Calculated properties

Crystal & Space group & System & Theory & Remark & Result & expt. \\
\hline
CoIr$_{2}$Ru$_{3}$ & No. 164 & uniaxial [0001] strain of +1.5% & PBEsol & - & density of states within about 0.2 eV of the Fermi level 1.061 states/eV per atom; spin polarisation near the Fermi level -8.56 %; largest spin moment on one atom 1.353 μB; energy relative to the unstrained cell 5.186 meV/atom; uniaxial stress, positive in tension 8.585 GPa & - \\
ordered GeS$_{0.25}$Se$_{0.25}$Te$_{0.5}$ & #6 & -3% biaxial strain in the (001) plane, other dimensions held & rev-vdW-DF2 & doubtful: the gap is so narrow that the bands may be crossed or inverted & computed smallest direct gap 0.464 eV & - \\
cubic aluminum nitride & No. 216 & (111) plane strained biaxially by -1% & GLLB-SC & - & hole mass (harmonic mean over directions) 0.612 m_e & - \\
AlGa$_{2}$As$_{3}$ & No. 44 & - & PBE+D3 & - & mean electron effective mass 0.05 electron masses & - \\
beta-cobalt & - & - & PET-OMat-S (machine-learned potential) & - & shear modulus (Hill average) 97.31 GPa; Young's modulus (Hill average) 244.9 GPa; energy relative to the hcp structure 17.66 meV/atom; Poisson's ratio (Hill average) 0.258; longitudinal speed of sound in a polycrystal 5.757 km/s; transverse speed of sound in a polycrystal 3.287 km/s & Young's modulus 199.7 GPa (β (fcc), 298 K), Poisson's ratio 0.337 (β (fcc), 298 K); Co (P63/mmc): shear modulus 80 GPa (298 K), longitudinal speed of sound 5.73 km/s (298 K), transverse speed of sound 3.1 km/s (293 K) \\
AlGaB$_{2}$N$_{4}$ & No. 25 & - & rVV10 & doubtful & hole mass (harmonic mean over directions) 0.688 m_e & - \\
CuPd$_{3}$ & No. 47 & - & PBEsol & - & transverse speed of sound in a polycrystal 2.202 km/s; elastic Debye temperature 307.8 K & - \\
Hf$_{2}$CaSrO$_{6}$ & No. 121 & - & GLLB-SC & - & mean electron effective mass 0.87 electron masses & - \\
CdPb$_{3}$SeTe$_{3}$ & No. 47 & uniaxial [010] strain of -3.6%, laterally clamped & GFN1-xTB (tight binding) & - & energy relative to the unstrained cell 29.73 meV/atom; uniaxial stress, positive in tension -9.436 GPa & - \\
ZnCdLi$_{2}$F$_{6}$ & No. 146 & - & PBEsol & - & lattice constant a 5.229 Å; lattice constant c 14.07 Å; density 4.569 g/cm³; mean distance to the nearest neighbour 1.974 Å; shortest distance from Zn to its first shell of neighbours 2.009 Å; longest distance from Zn to its first shell of neighbours 2.085 Å & - \\
Ti$_{2}$WNbO$_{8}$ & No. 8 & +1% biaxial (001) strain at constant perpendicular cell length & r2SCAN & - & mean distance to the nearest neighbour 1.903 Å; shortest distance from Ti to its first shell of neighbours 1.740 Å; longest distance from Ti to its first shell of neighbours 2.201 Å & - \\
ZB gallium arsenide & - & uniaxial [110] strain of +1.5% & MACE-MPA-0 (machine-learned potential) & - & lowest optical phonon at the zone centre (negative if imaginary) 244.0 cm⁻¹ & - \\
beta-chromium(III) phosphate & - & (001) plane strained biaxially by -1.5% & PBE0 & not the ground state & computed band gap 4.42 eV & - \\
GaIn$_{3}$SbP$_{3}$ & No. 160 & (0001) plane strained biaxially by -1.5% & PBE & - & volume 26.7 Å³ per atom & - \\
Pb3ZrTi2O9 & Pmm2 & - & LDA & doubtful & hole mass (harmonic mean over directions) 0.481 m_e & - \\
CuP$_{2}$ (copper diphosphide) & No. 14 & strained +2.25% in shear between [010] and [001] & LDA & doubtful & mean electron effective mass 0.36 electron masses & - \\
VTaSe4 & P-6m2 & - & PBE+D3(BJ) & - & lattice constant a 3.375 Å; lattice constant c 12.08 Å; density 7.634 g/cm³; mean distance to the nearest neighbour 2.541 Å; shortest distance from Se to its first shell of neighbours 2.498 Å; longest distance from Se to its first shell of neighbours 2.584 Å & - \\
Ga2AlBN4 & Cm & - & LDA & - & mean electron effective mass 0.32 electron masses & - \\
ZrHfSi$_{2}$O$_{8}$ & No. 119 & uniaxial [100] strain of -0.8% & PET-OMat-S (machine-learned potential) & - & energy relative to the unstrained cell 0.748 meV/atom; uniaxial stress, positive in tension -2.773 GPa & - \\
ErNi4Au & F-43m & - & r2SCAN & - & net magnetic moment 0.73 μB per atom & - \\
Sc3InN4 & I4/mmm & - & PET-MAD-S 1.6 (machine-learned potential) & - & volume 11.7 Å³ per atom & - \\
wurtzite aluminum antimonide & - & - & r2SCAN+D3(BJ) & - & elastic constant C33 122.6 GPa; elastic constant C44 25.44 GPa; Poisson's ratio (Hill average) 0.267; Vickers hardness (empirical estimate) 4.805 GPa; longitudinal speed of sound in a polycrystal 4.862 km/s; transverse speed of sound in a polycrystal 2.740 km/s & AlSb (F-43m): Knoop hardness 4 GPa, longitudinal speed of sound 4.85 km/s (298 K), transverse speed of sound 2.84 km/s; AlSb (zincblende, F-43m): Poisson's ratio 0.33 \\
cubic cesium lead bromide & No. 221 & - & PBEsol & - & density 4.743 g/cm³; mean distance to the nearest neighbour 3.182 Å; lattice constant a 5.877 Å; mean distance from the Br site to its 2 nearest neighbours 2.939 Å & a = 5.874 Å (cubic perovskite); CsPbBr3 (orthorhombic, Pnma): density 4.87 g/cm³ (300 K) \\
Ti$_{3}$HfO$_{8}$ & No. 139 & - & r2SCAN & - & computed smallest direct gap 1.667 eV & - \\
ZnCdSe$_{2}$ & No. 115 & at the lattice parameters of CdZnS$_{2}$ & PBE & - & mean distance to the nearest neighbour 2.425 Å; mean distance from the Se site to its 4 nearest neighbours 2.467 Å & - \\
CdPd & No. 187 & - & PBE & - & density of states within about 0.2 eV of the Fermi level 0.410 states/eV per atom; mean Fermi velocity 7.860 10⁵ m/s; shear modulus (Hill average) 29.93 GPa; Young's modulus (Hill average) 81.80 GPa; elastic constant C11 115.8 GPa; elastic constant C12 79.46 GPa & - \\
InScTe$_{2}$H$_{2}$ & No. 25 & - & PBEsol & doubtful: the k-mesh, or the interpolation on it, may be too coarse & density of states within about 0.2 eV of the Fermi level 0.224 states/eV per atom & - \\
Pd2B & I4/mcm & on the lattice of Ni2B & PBE & - & density of states within about 0.2 eV of the Fermi level 0.330 states/eV per atom & - \\
GaSc$_{4}$N$_{5}$ & No. 139 & - & PET-MAD-S 1.6+D3(BJ) (machine-learned potential) & - & elastic constant C44 168.0 GPa; Poisson's ratio (Hill average) 0.192; longitudinal speed of sound in a polycrystal 9.314 km/s; transverse speed of sound in a polycrystal 5.753 km/s; elastic Debye temperature 854.0 K & - \\
SnNbS$_{4}$ & No. 12 & - & PBE+D3(BJ) & - & shortest distance from S to its first shell of neighbours 2.462 Å; longest distance from S to its first shell of neighbours 2.635 Å & - \\
TiHfPb$_{2}$O$_{6}$ & No. 160 & - & PBE & - & computed smallest direct gap 2.760 eV & - \\
W3MoO12 & Pmm2 & +0.75% biaxial strain in the (100) plane & PBEsol & - & lattice constant a 5.287 Å; lattice constant b 10.72 Å; lattice constant c 3.966 Å; density 6.199 g/cm³; mean distance to the nearest neighbour 1.827 Å; shortest distance from O to its first shell of neighbours 1.718 Å & - \\